crystal  space group  case  theory  remark  highest-frequency Γ mode without LO–TO splitting [cm-1]  lab value
CaMgSb  I4/mmm, no. 139  -  r2SCAN  without LO-TO splitting  248  -
CsBrF2  R-3m, no. 166  -0.75% (0001) biaxial strain  r2SCAN  without LO-TO splitting  448  -
ZrPtSSe3  P3m1, no. 156  ε_biax = +2.25% in the (0001) plane, all other strains zero  rVV10  without LO-TO splitting  277  -
Hf3TiIn  Imm2  +1% uniaxial strain along [100]  r2SCAN  without LO-TO splitting  220  -
Ba4SSe3  P4/mmm, no. 123  -  PET-OMAD-S (machine-learned potential)  without LO-TO splitting  190  -
La2Co2AlSi  P4mm, no. 99  -  HSE06  without LO-TO splitting  366  -
LaMgNi2Ga2  P-3m1, no. 164  -  r2SCAN  without LO-TO splitting  309  -
Mg3Ni2Cu  Cmmm  -  HSE06  without LO-TO splitting  296  -
Cs2NaTa3O9  P-3m1  -  MACE-MPA-0 (machine-learned potential)  without LO-TO splitting  813  -
CaAuAs  P63mc  -  r2SCAN  doubtful; without LO-TO splitting  224  -
rock-salt zinc(II) oxide  Fm-3m, no. 225  under uniaxial strain of +1% in the [001] direction, other dimensions fixed  PET-OMat-S (machine-learned potential)  without LO-TO splitting  215  unstrained ZnO (P63mc): highest zone-centre phonon = 551.7 cm⁻¹ (single crystal, 10 K, inelastic neutron scattering)
Sc5AlN6  P2/m  -  r2SCAN  without LO-TO splitting  700  -
Ga5N2As2Sb  R3m, no. 160  +2% (0001) biaxial strain  BEEF-vdW  doubtful: differences from other cells or methods may come from unequal k-meshes, smearings or other settings; without LO-TO splitting  564  -
AgCuSb  F-43m, no. 216  -3% (001) biaxial strain  PET-OMAD-S (machine-learned potential)  without LO-TO splitting  198  -
CaScCu2Pb2  P-3m1, no. 164  -  PBEsol  without LO-TO splitting  210  -
Ga5P2As3  I-4m2  -  r2SCAN  without LO-TO splitting  364  -
CsZnI3  Cmc21, no. 36  pressurized to 6 GPa  PBEsol  without LO-TO splitting  227  -
Ca2AuAs  Fm-3m  -  r2SCAN  without LO-TO splitting  192  -
Ga2Al5As2Sb5  R3m, no. 160  uniaxial [0001] strain of +1.2%  HSE06  without LO-TO splitting  360  -
Hg6S4SeTe  P3m1  -  r2SCAN  without LO-TO splitting  271  -
Al3PAs2  P3m1, no. 156  pressurized to 1.5 GPa  r2SCAN  without LO-TO splitting  444  -
ScZnAlO4  R3m, no. 160  -  rigid-ion Morse (force field)  without LO-TO splitting  795  -
Ta2RuRh  Fm-3m  -  PBEsol  without LO-TO splitting  137  -
Lu2PdAg  P4/mmm, no. 123  uniaxial [110] strain of +1.5%  vdW-DF2  without LO-TO splitting  111  -
AuBPAs  Pmm2  -  PET-OMat-S (machine-learned potential)  without LO-TO splitting  700  -
AlHfNbO6  P-31c, no. 163  -  SevenNet-0 (machine-learned potential)  without LO-TO splitting  751  -
BaGa3Al4  P4/mmm  -  PET-OMat-S (machine-learned potential)  without LO-TO splitting  305  -
HfPd2Ni  I4/mmm, no. 139  -  PET-OMat-S (machine-learned potential)  without LO-TO splitting  197  -
Hg2Mg3S5  R3m, no. 160  -  PET-OMat-S (machine-learned potential)  without LO-TO splitting  366  -
SrCoS2O8  C2/m, no. 12  -  r2SCAN  without LO-TO splitting  1220  -
CaPtLi2  P4/mmm, no. 123  in the unit cell of CaPtAu2  HSE06  without LO-TO splitting  423  -
MgScNO  Pmma, no. 51  -  r2SCAN  without LO-TO splitting  585  -